{"compound": "Ba4Ga4SnSe12", "space_group": "P-421c", "method": "PBE", "unit cell dimension a [Å]": 13.925, "lattice constant c [Å]": 6.549, "experiment": "a = 13.607, c = 6.51 Å (tetragonal)"}
{"compound": "Co4Nb2O9", "space_group": "P-3c1", "method": "PBE", "enthalpy of formation [eV/atom]": -1.56}
{"compound": "Bi₄GeTe₇", "space_group": "P3̄m1", "method": "r2SCAN+D4", "volume [Å³ per atom]": 33.9}
{"compound": "Sr₂ZnSn₂OS₆", "space_group": "P4̄2₁m", "method": "r2SCAN+D3", "volume [Å³ per atom]": 24.5}
{"compound": "NaIn(TeO₃)₂", "space_group": "Pbca", "method": "PBE0", "enthalpy of formation [eV/atom]": -1.32}
{"compound": "AgBiP2Se6", "space_group": "R-3", "system": "on the r2SCAN+rVV10 structure", "method": "G₀W₀@r2SCAN", "calculated minimum direct band gap [eV]": 2.25, "experiment": "smallest direct gap 1.67 eV (at 20 K, by thermoreflectance, on a thin flake)"}
{"compound": "cubic Laves phase HoRh₂", "method": "rev-vdW-DF2", "volume [Å³ per atom]": 17.3, "experiment": "volume 17.06 Å³/atom (diffraction)"}
{"compound": "Mo₂C", "space_group": "Pbcn", "method": "LAK", "enthalpy of formation [eV/atom]": -0.07, "experiment": "formation enthalpy -52.3 kJ/mol (orthorhombic, 298 K)"}
{"compound": "perovskite NdGaO₃", "method": "optB88-vdW", "sound velocity, longitudinal [km s⁻¹]": 6.13, "shear-wave speed [km s⁻¹]": 3.29, "Debye temperature T_D [K]": 477, "experiment": "Debye temperature 514.2 K (77 K, from elastic constants, ultrasonic elastic constants)"}
{"compound": "FeAl", "space_group": "Pm3̄m", "method": "MS2", "volume [Å³ per atom]": 11.7, "experiment": "volume 12.32 Å³/atom (diffraction)"}
{"compound": "K3Ta2AsS11", "space_group": "Cc", "method": "r2SCAN+rVV10", "calculated VBM–CBM gap [eV]": 2.09, "experiment": "optical gap 2.21 eV (powder, electronic absorption spectroscopy)"}
{"compound": "Zn₃As₂", "space_group": "P4₂/nmc", "method": "BEEF-vdW", "unit cell dimension a [Å]": 8.524, "lattice constant c [Å]": 12.026, "experiment": "a = 8.316, c = 11.76 Å (Zn3P2 type)"}
{"compound": "rock-salt AgBr", "space_group": "Fm3̄m", "method": "PBE0", "remark": "of the electrons alone, at long wavelengths", "index of refraction": 2.18, "linear birefringence": 0.000, "experiment": "refractive index 2.252 (cubic, 293 K)"}
{"compound": "chalcopyrite MnGeAs₂", "method": "LAK", "volume [Å³ per atom]": 24.9}
{"compound": "rhombohedral BiFeO₃", "method": "rev-vdW-DF2, Reuss's bound, as under hydrostatic pressure", "bulk modulus B [GPa]": 105, "experiment": "bulk modulus 100 GPa (powder, synchrotron XRD in a diamond anvil cell at room temperature)"}
{"compound": "defect chalcopyrite ZnIn₂Te₄", "system": "using the r2SCAN-rVV10 relaxed structure", "method": "PBE0", "calculated minimum direct band gap [eV]": 2.33, "experiment": "smallest direct gap 1.87 eV (reflectivity)"}
{"compound": "quartz-type GaAsO₄", "method": "BLYP", "unit cell dimension a [Å]": 5.198, "lattice constant c [Å]": 11.742, "experiment": "a = 4.997, c = 11.386 Å (experimental value quoted from Cambon et al.)"}
{"compound": "hexagonal TaSi₂", "method": "OFR2", "enthalpy of formation [eV/atom]": -0.44, "experiment": "formation enthalpy -119.3 kJ/mol (hexagonal)"}
{"compound": "La2O2Te", "space_group": "I4/mmm", "method": "AM05", "unit cell dimension a [Å]": 4.089, "lattice constant c [Å]": 12.996, "experiment": "a = 4.119, c = 13.085 Å (powder X-ray diffraction)"}
{"compound": "stannite Cu₂CdSnSe₄", "space_group": "I4̄2m", "method": "OFR2", "enthalpy of formation [eV/atom]": -0.39}
{"compound": "orthorhombic LuFeO₃", "system": "cell and ions relaxed in r2SCAN+U", "method": "mBJ", "calculated minimum direct band gap [eV]": 2.72, "experiment": "optical gap 2.06 eV (orthorhombic perovskite, powder, UV-visible absorbance)"}
{"compound": "inverse spinel NiFe₂O₄", "space_group": "Imma", "method": "r2SCANh", "volume [Å³ per atom]": 10.2}
{"compound": "Ba3MgNb2O9", "space_group": "P-3m1", "method": "HSEsol", "remark": "of the electrons alone, at long wavelengths", "index of refraction": 2.07, "linear birefringence": 0.0277}
{"compound": "mixed-valence perovskite CsAuI₃", "method": "AM05", "enthalpy of formation [eV/atom]": -0.69}
{"compound": "BaB₆", "space_group": "Pm3̄m", "method": "r2SCAN0", "calculated VBM–CBM gap [eV]": 1.12}
{"compound": "Tl₂Ba₂CaCu₂O₈", "space_group": "I4/mmm", "method": "revPBE", "unit cell dimension a [Å]": 3.929, "lattice constant c [Å]": 30.664, "experiment": "a = 3.855, c = 29.318 Å (tetragonal)"}
{"compound": "rock-salt HfC", "space_group": "Fm3̄m", "method": "vdW-DF2", "volume [Å³ per atom]": 13.2}
{"compound": "dolomite CaMg(CO3)2", "space_group": "R-3", "method": "vdW-DF2", "isotropic modulus of rigidity [GPa]": 45.7, "isotropic Young's modulus [GPa]": 117, "aggregate Poisson's ratio": 0.285, "stiffness matrix element C11 [GPa]": 196, "stiffness matrix element C12 [GPa]": 64.4, "stiffness matrix element C13 [GPa]": 55.5, "experiment": "shear modulus 45.72 GPa (trigonal, 298 K, Hill average from measured single-crystal stiffnesses, ultrasonic pulse), Young's modulus 116.6 GPa (dolomite), Poisson's ratio 0.3 (dolomite, isotropic polycrystal average), C11 205 GPa (dolomite, 298 K), C12 71 GPa (ultrasonic), C13 57.4 GPa (dolomite, 298 K)"}
{"compound": "matlockite-type BiOI", "system": "using the r2SCAN-rVV10 relaxed structure", "method": "evGW0", "calculated minimum direct band gap [eV]": 3.18, "experiment": "smallest direct gap 1.94 eV (298 K, optical absorption)"}
{"compound": "CdCl2-type NiCl₂", "space_group": "R3̄m", "method": "HSE06+D3", "remark": "D3 may have made this false", "spin magnetic moment of Ni [Bohr magnetons]": 1.67, "experiment": "ordered moment 2.11 μB (for Ni)"}
{"compound": "corundum-type Mg₄Ta₂O₉", "method": "revPBE+D3", "remark": "the highest polar mode's", "transverse optical phonon frequency at the Γ point [cm⁻¹]": 751}
{"compound": "FeB-type ThSi", "method": "PBE", "enthalpy of formation [eV/atom]": -0.70, "experiment": "formation enthalpy -30.6 kcal/mol, or -0.663 eV/atom (298 K)"}